Calculated properties

We ran PBEsol on ε-FeSi (at 4.5 GPa) and found that its lattice parameter a is 4.380 Å, its density is 6.636 g/cm^3, its mean nearest-neighbor separation is 2.250 Å, its shortest Fe–neighbor distance in the first coordination shell is 2.250 Å, its largest Fe–ligand distance in the first coordination shell is 2.687 Å and its relative volume variation is -1.776 %. As measured, FeSi (B20 cubic chiral, P213) at ambient pressure has a = 4.486 Å (single crystal, 300 K, single-crystal X-ray diffraction). As measured, FeSi (P213) at ambient pressure has a density of 6.16 g/cm³ (X-ray).

We ran PBEsol on SiTa2 (I4/mcm) (+3% biaxial strain in the (110) plane) and found that its lattice parameter a is 6.169 Å, its lattice constant c is 5.190 Å, its density is 13.13 g/cm^3, its mean nearest-neighbor separation is 2.630 Å, its shortest Ta–neighbor distance in the first coordination shell is 2.614 Å and its largest Ta–ligand distance in the first coordination shell is 3.342 Å. In experiments on unstrained SiTa2 (CuAl2 type, I4/mcm), a = 6.157, c = 5.04 Å. In experiments on unstrained SiTa2 (tetragonal, I4/mcm), the density is 13.54 g/cm³ (theoretical density).

We ran PBEsol on cubic BaO3Sn (at 20 GPa) and found that its lattice parameter a is 3.990 Å, its density is 7.951 g/cm^3, its mean nearest-neighbor separation is 2.160 Å, its shortest O–neighbor distance in the first coordination shell is 1.995 Å, its largest O–ligand distance in the first coordination shell is 1.995 Å and its relative volume variation is -9.722 %. In the lab, BaO3Sn (Pm-3m) at ambient pressure shows a density of 7.24 g/cm³. In the lab, BaO3Sn (cubic, Pm-3m) at ambient pressure shows a = 4.117 Å.

We ran PBEsol on β-Li3N (P63/mmc) (+3% uniaxial strain along [1-100]) and found that its lattice parameter a is 3.593 Å, its lattice constant c is 6.262 Å, its density is 1.689 g/cm^3, its mean nearest-neighbor separation is 2.040 Å, its shortest N–neighbor distance in the first coordination shell is 2.040 Å and its largest N–ligand distance in the first coordination shell is 2.435 Å. In the lab, unstrained Li3N (P63/mmc) shows a = 3.552, c = 6.31 Å (experimental value quoted from Beister et al. 1988). In the lab, unstrained Li3N (hexagonal, P6/mmm) shows a density of 1.27 g/cm³ (298 K).

We ran r2SCAN on hcp Tl (at 2 GPa) and found that its lattice parameter a is 3.494 Å, its lattice constant c is 5.411 Å, its density is 11.86 g/cm^3, its mean nearest-neighbor separation is 3.375 Å, its shortest Tl–neighbor distance in the first coordination shell is 3.375 Å and its largest Tl–ligand distance in the first coordination shell is 3.494 Å. Experimentally, Tl (hcp, P63/mmc) at ambient pressure has a density of 11.85 g/cm³ (298 K). Experimentally, Tl (hexagonal, P63/mmc) at ambient pressure has a = 3.45, c = 5.514 Å.

We ran PBEsol on Al2AsP (P3m1) (-1.2% biaxial strain in the (11-20) plane) and found that its lattice parameter a is 3.907 Å, its lattice constant c is 6.386 Å, its density is 3.113 g/cm^3, its mean nearest-neighbor separation is 2.378 Å, its shortest P–neighbor distance in the first coordination shell is 2.361 Å and its largest P–ligand distance in the first coordination shell is 2.386 Å.

We ran PBEsol on HgZn2S3 (P3m1) and found that its lattice parameter a is 3.893 Å, its lattice constant c is 9.678 Å, its density is 5.588 g/cm^3 and its mean nearest-neighbor separation is 2.351 Å.

We ran PBEsol on C3HfTa2 (I4/mmm) and found that its lattice parameter a is 3.176 Å, its lattice constant c is 13.46 Å, its density is 14.11 g/cm^3 and its mean nearest-neighbor separation is 2.226 Å.

We ran PBEsol on BaSn (Cmcm) and found that its lattice parameter a is 5.269 Å, its cell parameter along the b axis is 12.49 Å, its lattice constant c is 4.633 Å, its density is 5.579 g/cm^3 and its mean nearest-neighbor separation is 3.272 Å. When it is measured, a = 5.31, b = 12.485, c = 4.65 Å (diffraction, on the paper's own axes).

When BGaPSb (P3m1) is calculated with PBEsol, the lattice parameter a is 3.742 Å, the lattice constant c is 6.267 Å, the density is 5.098 g/cm^3, the mean nearest-neighbor separation is 2.148 Å, the shortest Ga–neighbor distance in the first coordination shell is 2.329 Å and the largest Ga–ligand distance in the first coordination shell is 2.329 Å.

We ran r2SCAN on Ge3Si (P-4m2) (+4.5% uniaxial strain along [001]) and found that its lattice parameter a is 3.925 Å, its lattice constant c is 5.857 Å, its density is 4.527 g/cm^3, its mean nearest-neighbor separation is 2.439 Å, its shortest Si–neighbor distance in the first coordination shell is 2.429 Å and its largest Si–ligand distance in the first coordination shell is 2.429 Å.

We ran PBE+D3(BJ) on AlGaO3 (R3m) and found that its lattice parameter a is 3.019 Å, its lattice constant c is 19.75 Å, its density is 4.623 g/cm^3, its mean nearest-neighbor separation is 1.859 Å, its shortest Ga–neighbor distance in the first coordination shell is 1.840 Å and its largest Ga–ligand distance in the first coordination shell is 1.840 Å.

When AlB2-type B2Nb is calculated with PBEsol, the lattice parameter a is 3.096 Å, the lattice constant c is 3.287 Å, the density is 6.968 g/cm^3, the mean nearest-neighbor separation is 2.001 Å, the shortest Nb–neighbor distance in the first coordination shell is 2.428 Å and the largest Nb–ligand distance in the first coordination shell is 2.428 Å. Experimentally, it has a = 3.086, c = 3.318 Å (AlB2 type) and a density of 6.97 g/cm³ (hexagonal).

We ran PBEsol on AlGaN2 (P3m1) and found that its lattice parameter a is 3.146 Å, its lattice constant c is 5.097 Å, its density is 4.739 g/cm^3 and its mean nearest-neighbor separation is 1.909 Å.

When AsK3 (P63/mmc) is calculated with PBEsol, the lattice parameter a is 5.756 Å, the lattice constant c is 10.20 Å, the density is 2.182 g/cm^3 and the mean nearest-neighbor separation is 3.343 Å. In experiments on it, a = 5.782, c = 10.222 Å (Na3As type) and the density is 2.14 g/cm³.

When T2-Al2C2Mg is calculated with r2SCAN, the lattice parameter a is 3.369 Å, the lattice constant c is 5.773 Å, the density is 2.993 g/cm^3 and the mean nearest-neighbor separation is 2.099 Å. In experiments on it, a = 3.377, c = 5.807 Å (single crystal, single-crystal X-ray diffraction).

When zinc blende AsB (-2.4% biaxial strain in the (111) plane) is calculated with PBEsol, the lattice parameter a is 4.708 Å, the density is 5.458 g/cm^3, the mean nearest-neighbor separation is 2.031 Å, the shortest B–neighbor distance in the first coordination shell is 2.031 Å, the largest B–ligand distance in the first coordination shell is 2.063 Å and the ε_⊥ (normal to the (111) plane) is 0.624 %. As measured, unstrained AsB (cubic, F-43m) has a = 4.777 Å (298 K). As measured, unstrained AsB (zincblende, F-43m) has a density of 5.22 g/cm³ (300 K).

When hexagonal PdTe is calculated with PBEsol, the lattice parameter a is 4.160 Å, the lattice constant c is 5.611 Å, the density is 9.244 g/cm^3 and the mean nearest-neighbor separation is 2.781 Å. Experimentally, it has a = 4.152, c = 5.671 Å (NiAs-type hexagonal, powder X-ray diffraction) and a density of 9.18 g/cm³ (kotulskite, nickeline type).

We ran PBEsol on B1 LaP (at 2 GPa) and found that its lattice parameter a is 5.928 Å, its density is 5.416 g/cm^3, its mean nearest-neighbor separation is 2.964 Å, its shortest P–neighbor distance in the first coordination shell is 2.964 Å, its largest P–ligand distance in the first coordination shell is 2.964 Å and its relative volume variation is -2.418 %. When LaP (Fm-3m) at ambient pressure is measured, the density is 5.22 g/cm³. When LaP (cubic, Fm-3m) at ambient pressure is measured, a = 6.02 Å.

We ran r2SCAN on N2NaTa (R-3m) and found that its lattice parameter a is 3.124 Å, its lattice constant c is 16.88 Å, its density is 8.098 g/cm^3, its mean nearest-neighbor separation is 2.204 Å, its shortest N–neighbor distance in the first coordination shell is 2.108 Å and its largest N–ligand distance in the first coordination shell is 2.108 Å. Experimentally, N2NaTa (R-3m) has a = 3.13, c = 17.013 Å (293 K, powder X-ray diffraction).

When α-GeTe (+1.6% biaxial strain in the (0001) plane) is calculated with r2SCAN, the lattice parameter a is 4.254 Å, the lattice constant c is 10.84 Å, the density is 5.874 g/cm^3, the mean nearest-neighbor separation is 2.839 Å, the shortest Ge–neighbor distance in the first coordination shell is 2.839 Å and the largest Ge–ligand distance in the first coordination shell is 3.289 Å. In the lab, unstrained GeTe (R3m) shows a = 4.16, c = 10.677 Å (powder XRD) and a density of 6.14 g/cm³.

We ran PBEsol on CHfNNb (P3m1) and found that its lattice parameter a is 3.103 Å, its lattice constant c is 5.389 Å, its density is 10.99 g/cm^3 and its mean nearest-neighbor separation is 2.221 Å.

We ran PBEsol on rock salt CTi (Fm-3m) and found that its lattice parameter a is 4.295 Å, its density is 5.021 g/cm^3, its mean nearest-neighbor separation is 2.147 Å and its mean bond length at the Ti site for 6-fold coordination is 2.147 Å. Experiment gives CTi (Fm-3m) a = 4.326 Å and a density of 4.9 g/cm³ (fibre).

When AuCu3-type LaSn3 is calculated with PBEsol, the lattice parameter a is 4.731 Å, the density is 7.761 g/cm^3 and the mean nearest-neighbor separation is 3.346 Å. Experiment gives it a = 4.778 Å (polycrystal, powder X-ray diffraction).